According to LDA, Ru (space group Im-3m) has a mean density of states in a window of roughly ±0.2 eV centred on E_F of 1.855 states/eV per atom and a mean magnitude of the group velocity on the Fermi surface of 3.848 10⁵ m/s. According to SCAN, Mo1 N1 Si1 V1 (space group R3m) (external pressure of 1.5 GPa) has a mean density of states in a window of roughly ±0.2 eV centred on E_F of 0.564 states/eV per atom and a mean magnitude of the group velocity on the Fermi surface of 3.237 10⁵ m/s. According to PBEsol, B2 Be2 Ta1 V1 (space group P-6m2) has a mean density of states in a window of roughly ±0.2 eV centred on E_F of 0.129 states/eV per atom. At the PBE level, AlB2-type WB2 (space group P6/mmm) shows a mean density of states in a window of roughly ±0.2 eV centred on E_F of 0.469 states/eV per atom and a mean magnitude of the group velocity on the Fermi surface of 7.230 10⁵ m/s. According to LDA, Ni1 Pt1 Si2 (space group Pmn2_1) ((010) plane strained biaxially by +1.5%) has a mean density of states in a window of roughly ±0.2 eV centred on E_F of 0.302 states/eV per atom. At the rev-vdW-DF2 level, rutile IrO2 shows a mean density of states in a window of roughly ±0.2 eV centred on E_F of 0.490 states/eV per atom. At the PBEsol level, Co1 Fe1 Ni1 (space group Imm2) ((001) plane strained biaxially by +3%) shows a mean density of states in a window of roughly ±0.2 eV centred on E_F of 1.240 states/eV per atom, a mean magnitude of the group velocity on the Fermi surface of 2.379 10⁵ m/s, a spin polarisation of the electronic states near the Fermi level of -73.38 % and a maximum local spin moment of 2.668 μB. According to r²SCAN+D3(BJ), B3 N4 Sc1 (space group Imm2) has a mean density of states in a window of roughly ±0.2 eV centred on E_F of 0.133 states/eV per atom. At the r2SCAN level, Ge2 La1 (space group I4/mmm) shows a mean density of states in a window of roughly ±0.2 eV centred on E_F of 0.400 states/eV per atom and a mean magnitude of the group velocity on the Fermi surface of 7.366 10⁵ m/s. At the r2SCAN level, Zr2CSn MAX phase (space group P6_3/mmc) ((0001) plane strained biaxially by -1.5%) shows a mean density of states in a window of roughly ±0.2 eV centred on E_F of 0.389 states/eV per atom, a strain-induced change in total energy of 6.271 meV per atom and an average in-plane stress (σ_xx + σ_yy)/2 (tensile > 0) of -3.612 GPa. At the BLYP level, Ni1 Pt2 Si4 Ti1 (space group Pm) shows a mean density of states in a window of roughly ±0.2 eV centred on E_F of 0.553 states/eV per atom. At the SCAN level, Ge1 Hf1 Rh1 (space group P-62m) ((0001) plane strained biaxially by -3%) shows a mean density of states in a window of roughly ±0.2 eV centred on E_F of 0.462 states/eV per atom. According to PBEsol, Co1 Mn2 O3 (space group Immm) (-2.4% equibiaxial strain in (001), other strain components zero) has a mean density of states in a window of roughly ±0.2 eV centred on E_F of 0.517 states/eV per atom, a spin polarisation of the electronic states near the Fermi level of 3.19 %, a maximum local spin moment of 3.913 μB, a strain-induced change in total energy of 13.71 meV per atom and an average in-plane stress (σ_xx + σ_yy)/2 (tensile > 0) of -9.347 GPa. According to LDA, NbP (space group P63/mmc) has a mean density of states in a window of roughly ±0.2 eV centred on E_F of 0.500 states/eV per atom and a mean magnitude of the group velocity on the Fermi surface of 4.301 10⁵ m/s. According to rev-vdW-DF2, Zr3S2Se4 (space group P-3m1) (on the lattice of Pt3S2Se4) has a mean density of states in a window of roughly ±0.2 eV centred on E_F of 0.161 states/eV per atom. At the PBEsol level, Co1 Mo1 Ru2 (space group P-6m2) shows a mean density of states in a window of roughly ±0.2 eV centred on E_F of 1.105 states/eV per atom, a spin polarisation of the electronic states near the Fermi level of 1.04 %, a maximum local spin moment of 1.185 μB, a direction-averaged Drude plasma frequency of 6.297 eV, an ab-plane unscreened plasma frequency of 6.507 eV and a Drude plasma energy ħω_p along the c axis of 5.854 eV. At the PBE level, Co4 La1 P4 Y1 (space group C2/m) shows a mean density of states in a window of roughly ±0.2 eV centred on E_F of 0.449 states/eV per atom, a spin polarisation of the electronic states near the Fermi level of 1.45 % and a maximum local spin moment of 0.752 μB. According to PBEsol, β-WB (space group Cmcm) (external pressure of 10 GPa) has a mean density of states in a window of roughly ±0.2 eV centred on E_F of 0.387 states/eV per atom and a mean magnitude of the group velocity on the Fermi surface of 6.856 10⁵ m/s. At the PBEsol level, Nb1 Si4 Ti3 (space group Pmmm) ((001) plane strained biaxially by -2.4%) shows a mean density of states in a window of roughly ±0.2 eV centred on E_F of 0.515 states/eV per atom, a strain-induced change in total energy of 9.360 meV per atom and an average in-plane stress (σ_xx + σ_yy)/2 (tensile > 0) of -4.363 GPa. According to PBEsol, L12 HfRh3 has a mean density of states in a window of roughly ±0.2 eV centred on E_F of 0.856 states/eV per atom, a mean magnitude of the group velocity on the Fermi surface of 4.394 10⁵ m/s and a melting point of 2304 K. When it is measured, the melting point is 2278 K (quoted from Okamoto's review of the experimental Hf-Rh phase diagram). According to PBE, Nb1 Si4 W1 (space group C2/m) (-1.5% [010] uniaxial strain) has a mean density of states in a window of roughly ±0.2 eV centred on E_F of 0.273 states/eV per atom, a strain-induced change in total energy of 2.474 meV per atom and a uniaxial stress (tension positive) of -3.498 GPa. According to PBEsol+U, Fe1 La2 O6 Sc1 (space group P4/mmm) has a mean density of states in a window of roughly ±0.2 eV centred on E_F of 0.395 states/eV per atom and a spin polarisation of the electronic states near the Fermi level of -77.42 %. According to PBE, Al1 Ir1 (space group Pm-3m) (with the lattice vectors of NiAl) has a mean density of states in a window of roughly ±0.2 eV centred on E_F of 0.198 states/eV per atom, a mean magnitude of the group velocity on the Fermi surface of 5.591 10⁵ m/s, a shear modulus (VRH average) of 153.7 GPa, an E_VRH of 407.8 GPa, a C11 of 529.0 GPa and a C12 of 324.6 GPa. At the AM05 level, C1 N1 Ti1 V1 (space group P4/mmm) shows a mean density of states in a window of roughly ±0.2 eV centred on E_F of 0.514 states/eV per atom and a mean magnitude of the group velocity on the Fermi surface of 4.890 10⁵ m/s.